First-principles data

[r²SCAN+D3(BJ)] cubic BaSnO3 (Pm-3m), titanium atom occupying a barium lattice site (TiBa), site fraction 1/7 (remark: doubtful: the moment doesn't fit the electron count, so bands are partly filled on this k-mesh): net μ_spin per cell = 1.395 μB, maximum local spin moment = 0.908 μB
[SevenNet-l3i5 (machine-learned potential)] Pt2CoNi4Al7 (Pm) (remark: doubtful: it relaxed to a cell whose proportions differ from the given one's by over 8%): bulk modulus = 161 GPa
[BEEF-vdW] TaNiGa (P-62m): N(E) within ~0.2 eV of E_F = 0.472 states/eV per atom
[DFT (LDA)] MnB (Cmcm): magnetic moment = 0.93 μB/atom [experiment: saturation moment per atom 0.77 μB (10 K, vibrating-sample magnetometry)]
[MS-B86bl] (11-20)-oriented Nb4B2SnS surface (P-6m2), 8.2 Å slab: N(E) within ~0.2 eV of E_F = 0.581 states/eV per atom
[SevenNet-l3i5 (machine-learned potential)] RbLi2BiCl6 (R-3): E_f = -1.58 eV per atom
[DFT (r2SCAN)] Pd6AuIn5 (Immm): N(E) within ~0.4 eV of E_F = 0.346 states/eV per atom
[DFT (r2SCAN)] MnRhP (P31m), ruthenium atom occupying a rhodium lattice site (RuRh), site fraction 1/9: N(E) within ~0.4 eV of E_F = 0.446 states/eV per atom, spin polarisation near the Fermi level = -37.70 %, net μ_spin per cell = 30.25 μB, maximum local spin moment = 3.724 μB
[WC] SrLaAuGe (F-43m), (110) surface, 5.3 Å film (remark: doubtful: it includes the strain energy of another functional's geometry): surface formation energy = 0.77 J/m2
[DFT (r2SCAN)] gamma-MnP4: cell parameter a = 5.096 angstrom, unit-cell parameter b = 10.50 angstrom, cell length c = 10.86 angstrom
[MACE-MPA-0 (machine-learned potential)] MgRuO4 (I41/a): E_f = -1.47 eV per atom
[vdW-DF3-opt2] Sc4BiSbS2 (C2/c): N(E) within ~0.4 eV of E_F = 0.529 states/eV per atom, enthalpy of mixing ΔH_mix from the Pmmn end members Sc2SbS and Sc2BiS = 2.239 meV per atom